According to r2SCAN, Rb$_{2}$Cr$_{3}$S$_{4}$ (Cm) has a formation enthalpy of -1.08 eV atom⁻¹.

According to r2SCAN, RbPdBr$_{3}$ (Pm$\bar{3}$m) has a density of 5.03 g/cc, an energy relative to competing phases of 11 meV atom⁻¹, a cohesive energy E$_{c}$ of 2.84 eV atom⁻¹ and a density of states at the Fermi level of 0.24 per eV per atom.

At the r2SCAN+rVV10 level, LiPt2AlO6 (R3) shows a net spin moment of 0.00 μ_B/atom.

According to r2SCAN+rVV10, Li2Po (Fm-3m) has a net spin moment of 0.00 μ_B/atom.

According to r2SCAN+rVV10, BeHF (Aem2) has a formation enthalpy of -1.76 eV atom⁻¹.

At the r2SCAN level, LaAu$_{2}$Sn (P6$_{3}$/mmc) shows a shear modulus of elasticity of 24.6 GPa and a Young's modulus E of 67 GPa.

At the r2SCAN+rVV10 level, ordered CsI$_{0.75}$Cl$_{0.25}$ (P4/mmm) shows a formation enthalpy of -1.92 eV atom⁻¹.

According to PBE, La2Os2Ir3B4 (Fmmm) has a net spin moment of 0.00 μ_B/atom.

At the r2SCAN level, KCuF$_{5}$ (P$\bar{1}$) shows a density of 3.41 g/cc, an energy relative to competing phases of 20 meV atom⁻¹ and a cohesive energy E$_{c}$ of 3.19 eV atom⁻¹.

At the r2SCAN+rVV10 level, CsHgI3 (P4/mbm) shows a cell volume per atom of 43.5 Å3/atom.

At the PBE level, Li3AgS2 (Ibam) shows a net spin moment of 0.00 μ_B/atom.

According to r2SCAN, chalcopyrite ZnSiP2 (I-42d) (gap: HSE06, wavelength: 589, thickness: 500) has a theoretical Kane energy at the minimum direct band gap of 0.00 eV.

At the r2SCAN level, MnRuSi (P$\bar{6}$2m) shows a largest local moment of 3.69 μ_B, a μ$_{0M}$ of 1.17 T, an absolute value of the spin polarization at E$_{F}$ of 17 % and a FM stabilisation energy against the most favourable competing order of 60 meV per magnetic atom.

At the r2SCAN level, Sc$_{2}$OsTl (P4/mmm) shows a net spin moment of 0.00 μ_B/atom.

At the PBE level, tetragonal CsPb$_{2}$Br$_{5}$ shows a cell volume per atom of 37.2 Å3/atom.

At the HSEsol level, caesium tetraiodoaluminate (I4$_{1}$/a) shows a net spin moment of 0.00 μ_B/atom.

According to HSE06, Ca$_{2}$Y$_{2}$BeN$_{4}$ (I4/mmm) has a theoretical minimum direct band gap of 1.59 eV.

When YbAsO4 (I41/amd) is measured, the volume is 12.64 Å³/atom (293 K, diffraction). At the HSE06 level, ytterbium orthoarsenate (Cmcm) shows a cell volume per atom of 14.3 Å3/atom.

According to r2SCAN+U, orthorhombic MnKRb2O4 (Imm2, orthorhombic) (remark: the magnetic order is undecided) has a net spin moment of 0.25 μ_B/atom.

According to r2SCAN+U, Cr(BF$_{4}$)F (C2) has a density of 3.16 g/cc and an energy relative to competing phases of -5 meV atom⁻¹.

According to HSE06, KTlI$_{2}$ (I4/mmm) has a theoretical minimum direct band gap of 3.75 eV.

At the r2SCAN level, KAlSiS4 (P4/nbm) shows a cell volume per atom of 26.5 Å3/atom.

As measured, MnAl (phase not stated) has a saturation magnetisation of 0.73 T. As measured, MnAl (τ, P4/mmm) has an ordered moment of 1.94 μB (for Mn). According to r2SCAN, tau-manganese aluminum (P4/mmm) has a largest local moment of 3.16 μ_B, a μ$_{0M}$ of 0.00 T, an absolute value of the spin polarization at E$_{F}$ of 0.0 % and a FM stabilisation energy against the most favourable competing order of -47.6 meV per magnetic atom.

At the r2SCAN level, PbMoTeO$_{6}$ (P$\bar{4}$2$_{1}$m) shows a net spin moment of 0.00 μ_B/atom.